Computed values

Y5PS4 [I4/m]; r²SCAN+rVV10; volume 21 Å³/atom
(100) SnMn8Sr8Na7H48 surface [Cm, no. 8]; r2SCAN (remark: may be polar); surface energy 0.4 J/m2
(110) Ti3CaSr2O9 surface [P4/mmm, no. 123]; r²SCAN+rVV10 (remark: about 1.5 eV less on a face of like energy; the crystal distorts in a learned potential); semilocal electron affinity 4.22 eV; semilocal ionisation energy 6.51 eV
CdMg3Te4 [P-43m, no. 215]; HSEsol; calculated band gap 2.7 eV [observed: CdMg3Te4 (alloy, F-43m): band gap 2.8 eV (film)]